According to DFT-PBE, B1 sodium fluoride (ε_biax = +1% in the (111) plane) (remark: without LO-TO splitting) has an ω_max(Γ) of 222 cm^-1. Experiment gives unstrained NaF (Fm-3m) a highest zone-centre phonon of 250.5 cm⁻¹.
According to MACE-MPA-0 (machine-learned potential), rock-salt europium(II) telluride has a longitudinal sound speed in the polycrystalline material of 3.266 km/s, a vt (polycrystal) of 1.912 km/s and an elastic Debye temperature θD of 193.4 K. As measured, it has a Debye temperature of 189 K (NaCl type, from elastic constants).
At the DFT-r2SCAN level, triclinic GaLiMo2O8 [P-1] shows a lowest q = 0 optical phonon frequency ν_opt (minus sign if imaginary) of 70.70 cm^-1, a direction-averaged optical dielectric constant of 3.538 and a static refractive index n(0) averaged over directions of 1.881.
At the DFT (LDA) level, orthorhombic GeSiZr2 [Pmn2_1] shows an electronic density of states near the Fermi level (within about 0.2 eV) of 0.229 states/eV per atom.